DFT results

A (101̄0)-cut slab of GeMnPd (thickness ≈ 10 Å, Hf substituted for the outermost Pd) was studied in GGA-PBEsol, where its calculated band gap equals 0.00 eV.
a hexagonal MoSi₂(0001) slab (t_film = 6.6 Å) was studied in HSE, where its calculated band gap equals 0.00 eV.
AsBiO₆Rb₂ (space group Fm3̄m, No. 225) was studied in GGA-PBE, where its calculated band gap equals 0.00 eV.
Experiment gives IrSn4 (I41/acd) a band gap of 0 eV (a metal, no gap). Within GGA-PBEsol, PtSn4-type IrSn₄ is found to have a calculated band gap of 0.00 eV.
ordered ZrSe₁.₅S₀.₅ (space group P2₁, No. 4) was studied in r²SCAN+D3(BJ), where its calculated band gap equals 0.68 eV.
Within GGA-PBE, a zinc blende CSn(110) slab (7.2 Å film with H-terminated surfaces) is found to have a calculated band gap of 2.06 eV.
Within GGA-PBEsol, RbAgHfTe3 (space group P21/m) (remark: doubtful: the gap is so narrow that the bands may be crossed or inverted) is found to have a calculated band gap of 0.14 eV.
Within HSE, a sheet of CdMgCl4 is found to have a calculated band gap of 5.62 eV.
Measurements on bulk PbTe (Fm-3m) find a band gap of 0.32 eV (298 K). Within PBE+SOC, a B1 PbTe(001) slab (t_film = 13.1 Å) is found to have a calculated band gap of 0.53 eV.
a GeSiW(100) slab (space group C2/m, No. 12) (t_film = 16.0 Å) was studied in GGA-PBEsol, where its calculated band gap equals 0.00 eV.
AuCsO (space group Cmcm, No. 63) was studied in GGA-PBEsol, where its calculated band gap equals 1.51 eV.
AsCa₃N (space group Pnma, No. 62) was studied in GGA-PBE, where its calculated band gap equals 0.85 eV.
Within DFT-LDA, Ge₂Hf₃Rh₃Si (space group P6̄, No. 174) is found to have a calculated band gap of 0.00 eV.
Si2GeO6 (space group C2) was studied in PBE0@PBE, where its calculated band gap equals 7.27 eV.
Within HSE06@PBE, a two-dimensional crystal of GaIn₂S₃ is found to have a calculated band gap of 3.02 eV.
As measured, bulk HfS2 (CdI2-type layered hexagonal, P-3m1) has a band gap of 2.01 eV (single crystal, 300 K, optical absorption). A sheet of 1T-HfS2 (space group P-3m1) (1 layer) was studied in HSE06@PBE, where its calculated band gap equals 2.12 eV.